We ran r2SCAN on the nickel aluminum sulfide NiAlS₂ (I2₁2₁2₁, no. 24) (at 300 K) and found that its κph ∥ a is 4.4 W/(m K), its κph ∥ b is 3.4 W/(m K) and its phonon thermal conductivity parallel to c is 3.7 W/(m K).

When beta-zirconium chloronitride (at 300 K) is calculated with r²SCAN+rVV10, the lattice component of thermal conductivity (κl) is 14 W/(m K), the isotopically pure lattice thermal conductivity is 15 W/(m K), the phonon thermal conductivity for a grain size of 100 nm is 9.1 W/(m K), the thermal diffusivity α (lattice only) is 7.4 mm²/s, the volumetric heat capacity at constant volume is 1.92 MJ/(m³ K) and the mode-heat-capacity-weighted average anharmonic linewidth as a percentage of frequency is 0.85.

We ran r2SCAN on the lanthanum yttrium scandium oxide La₃YSc₄O₁₂ (Pm, no. 6) (at 300 K) and found that its lattice component of thermal conductivity (κl) is 3.9 W/(m K), its isotopically pure lattice thermal conductivity is 3.9 W/(m K), its phonon thermal conductivity for a grain size of 100 nm is 2.5 W/(m K), its thermal diffusivity α (lattice only) is 1.5 mm²/s, its volumetric heat capacity at constant volume is 2.56 MJ/(m³ K) and its mode-heat-capacity-weighted average anharmonic linewidth as a percentage of frequency is 2.9.

When Y₃ONSe₂ (C2/m, no. 12) (at 600 K) is calculated with r2SCAN, the lattice component of thermal conductivity (κl) is 2.3 W/(m K), the isotopically pure lattice thermal conductivity is 2.3 W/(m K), the phonon thermal conductivity for a grain size of 100 nm is 1.9 W/(m K), the thermal diffusivity α (lattice only) is 1.2 mm²/s, the volumetric heat capacity at constant volume is 1.92 MJ/(m³ K) and the mode-heat-capacity-weighted average anharmonic linewidth as a percentage of frequency is 3.2.

When lithium zirconium nitride (P3̄m1, no. 164) (at 600 K) is calculated with r2SCAN, the lattice component of thermal conductivity (κl) is 6.0 W/(m K), the isotopically pure lattice thermal conductivity is 6.1 W/(m K), the phonon thermal conductivity for a grain size of 100 nm is 4.8 W/(m K), the thermal diffusivity α (lattice only) is 1.6 mm²/s, the volumetric heat capacity at constant volume is 3.74 MJ/(m³ K) and the mode-heat-capacity-weighted average anharmonic linewidth as a percentage of frequency is 4.6.

Experimentally, Cd0.5Zn0.5Te (alloy, F-43m) has a thermal conductivity of 2.473 W/(m K) (295 K, photopyroelectric diffusivity and effusivity). When CdZnTe2 (P3m1) (at 300 K) is calculated with r²SCAN+rVV10, the κph ∥ a is 5.0 W/(m K), the κph ∥ b is 5.0 W/(m K) and the phonon thermal conductivity parallel to c is 4.6 W/(m K).

When the magnesium beryllium sulfide MgBeS₂ (I4̄2d, no. 122) (at 300 K) is calculated with r2SCAN, the lattice component of thermal conductivity (κl) is 24 W/(m K), the isotopically pure lattice thermal conductivity is 25 W/(m K), the phonon thermal conductivity for a grain size of 100 nm is 12 W/(m K), the thermal diffusivity α (lattice only) is 13 mm²/s, the volumetric heat capacity at constant volume is 1.85 MJ/(m³ K) and the mode-heat-capacity-weighted average anharmonic linewidth as a percentage of frequency is 0.60.

We ran r²SCAN+U on the copper scandium chromium oxide Cu₂ScCrO₄ (P3̄m1, no. 164) (at 300 K) and found that its κph ∥ a is 28 W/(m K), its κph ∥ b is 28 W/(m K) and its phonon thermal conductivity parallel to c is 42 W/(m K).

When In2Se2S (C2/m) (at 300 K) is calculated with r²SCAN+rVV10, the lattice component of thermal conductivity (κl) is 2.4 W/(m K), the isotopically pure lattice thermal conductivity is 2.4 W/(m K), the phonon thermal conductivity for a grain size of 100 nm is 1.7 W/(m K), the thermal diffusivity α (lattice only) is 1.6 mm²/s, the volumetric heat capacity at constant volume is 1.45 MJ/(m³ K) and the mode-heat-capacity-weighted average anharmonic linewidth as a percentage of frequency is 3.3.

We ran r2SCAN on monoclinic zinc metasilicate pyroxene (at 300 K) and found that its lattice component of thermal conductivity (κl) is 3.2 W/(m K), its isotopically pure lattice thermal conductivity is 3.2 W/(m K), its phonon thermal conductivity for a grain size of 100 nm is 2.8 W/(m K), its thermal diffusivity α (lattice only) is 1.3 mm²/s, its volumetric heat capacity at constant volume is 2.52 MJ/(m³ K) and its mode-heat-capacity-weighted average anharmonic linewidth as a percentage of frequency is 3.0.

When CsSb(PO4)2 (P-3) (at 300 K) is calculated with r2SCAN, the lattice component of thermal conductivity (κl) is 2.3 W/(m K), the isotopically pure lattice thermal conductivity is 2.3 W/(m K), the phonon thermal conductivity for a grain size of 100 nm is 1.9 W/(m K), the thermal diffusivity α (lattice only) is 1.3 mm²/s, the volumetric heat capacity at constant volume is 1.76 MJ/(m³ K) and the mode-heat-capacity-weighted average anharmonic linewidth as a percentage of frequency is 2.2.

We ran r²SCAN+rVV10 on MnSeS (R3m) (at 300 K) and found that its κph ∥ a is 37 W/(m K), its κph ∥ b is 37 W/(m K) and its phonon thermal conductivity parallel to c is 2.4 W/(m K).

When RbLu(SO4)2 (P2/c) (at 300 K) is calculated with r2SCAN, the κph ∥ a is 0.88 W/(m K), the κph ∥ b is 1.7 W/(m K) and the phonon thermal conductivity parallel to c is 1.5 W/(m K).

We ran r2SCAN on the lithium strontium nitride Li₄SrN₂ (I4₁/amd, no. 141) (at 600 K) and found that its lattice component of thermal conductivity (κl) is 4.0 W/(m K), its isotopically pure lattice thermal conductivity is 4.1 W/(m K), its phonon thermal conductivity for a grain size of 100 nm is 3.6 W/(m K), its thermal diffusivity α (lattice only) is 1.5 mm²/s, its volumetric heat capacity at constant volume is 2.78 MJ/(m³ K) and its mode-heat-capacity-weighted average anharmonic linewidth as a percentage of frequency is 5.5.

We ran r²SCAN+rVV10 on the lanthanum aluminum chromium selenide La₃AlCrSe₇ (P1, no. 1) (at 300 K) and found that its lattice component of thermal conductivity (κl) is 0.65 W/(m K), its isotopically pure lattice thermal conductivity is 0.65 W/(m K), its phonon thermal conductivity for a grain size of 100 nm is 0.57 W/(m K), its thermal diffusivity α (lattice only) is 0.42 mm²/s, its volumetric heat capacity at constant volume is 1.54 MJ/(m³ K) and its mode-heat-capacity-weighted average anharmonic linewidth as a percentage of frequency is 4.1.

We ran r2SCAN on Au2InGaO6 (C2/c) (at 300 K) and found that its lattice component of thermal conductivity (κl) is 3.8 W/(m K), its isotopically pure lattice thermal conductivity is 3.8 W/(m K), its phonon thermal conductivity for a grain size of 100 nm is 2.9 W/(m K), its thermal diffusivity α (lattice only) is 1.4 mm²/s, its volumetric heat capacity at constant volume is 2.68 MJ/(m³ K) and its mode-heat-capacity-weighted average anharmonic linewidth as a percentage of frequency is 3.7.

When the manganese niobium oxide MnNbO₄ (C2/m, no. 12) (at 300 K) is calculated with r²SCAN+U, the lattice component of thermal conductivity (κl) is 7.7 W/(m K), the isotopically pure lattice thermal conductivity is 7.7 W/(m K), the phonon thermal conductivity for a grain size of 100 nm is 5.2 W/(m K), the thermal diffusivity α (lattice only) is 3.2 mm²/s, the volumetric heat capacity at constant volume is 2.43 MJ/(m³ K) and the mode-heat-capacity-weighted average anharmonic linewidth as a percentage of frequency is 2.0.

In experiments on SrTiO3 (cubic, Pm-3m), the thermal conductivity is 12.5 W/(m K) (single crystal, 250 K). When strontium titanium trioxide (P2₁/m, no. 11) (at 300 K) is calculated with r2SCAN, the lattice component of thermal conductivity (κl) is 5.2 W/(m K), the isotopically pure lattice thermal conductivity is 5.2 W/(m K), the phonon thermal conductivity for a grain size of 100 nm is 3.6 W/(m K), the thermal diffusivity α (lattice only) is 2.6 mm²/s, the volumetric heat capacity at constant volume is 1.96 MJ/(m³ K) and the mode-heat-capacity-weighted average anharmonic linewidth as a percentage of frequency is 2.4.

We ran r2SCAN on the indium aluminum phosphide InAlP₂ (P4̄m2, no. 115) (at 600 K) and found that its κph ∥ a is 18 W/(m K), its κph ∥ b is 18 W/(m K) and its phonon thermal conductivity parallel to c is 12 W/(m K).

We ran r²SCAN+rVV10 on the cadmium zinc selenide CdZnSe₂ (P3m1, no. 156) (at 300 K) and found that its κph ∥ a is 5.4 W/(m K), its κph ∥ b is 5.4 W/(m K) and its phonon thermal conductivity parallel to c is 5.1 W/(m K).

When langasite-type La₃Ga₅ZrO₁₄ (at 600 K) is calculated with r2SCAN, the lattice component of thermal conductivity (κl) is 1.1 W/(m K), the isotopically pure lattice thermal conductivity is 1.1 W/(m K), the phonon thermal conductivity for a grain size of 100 nm is 1.1 W/(m K), the thermal diffusivity α (lattice only) is 0.40 mm²/s, the volumetric heat capacity at constant volume is 2.87 MJ/(m³ K) and the mode-heat-capacity-weighted average anharmonic linewidth as a percentage of frequency is 7.9.

In the lab, Lu2SiO5 (monoclinic C, C2/c) shows a thermal conductivity of 5.3 W/(m K) (single crystal). When X1-lutetium monosilicate (at 300 K) is calculated with r2SCAN, the lattice component of thermal conductivity (κl) is 3.8 W/(m K), the isotopically pure lattice thermal conductivity is 3.8 W/(m K), the phonon thermal conductivity for a grain size of 100 nm is 2.6 W/(m K), the thermal diffusivity α (lattice only) is 1.5 mm²/s, the volumetric heat capacity at constant volume is 2.46 MJ/(m³ K) and the mode-heat-capacity-weighted average anharmonic linewidth as a percentage of frequency is 2.0.

We ran r2SCAN on D019 Fe₃Ge (at 600 K) (remark: metallic, and in good metals electrons carry most of the heat; by PBEsol, their part is 39 W/(m K) at 300 K; the lattice part leaves out scattering by electrons, so may be too high) and found that its κph ∥ a is 2.0 W/(m K), its κph ∥ b is 2.0 W/(m K) and its phonon thermal conductivity parallel to c is 3.2 W/(m K).

We ran r²SCAN+rVV10 on RbIn3S5 (P2/m) (at 300 K) and found that its κph ∥ a is 0.52 W/(m K), its κph ∥ b is 1.6 W/(m K) and its phonon thermal conductivity parallel to c is 0.46 W/(m K).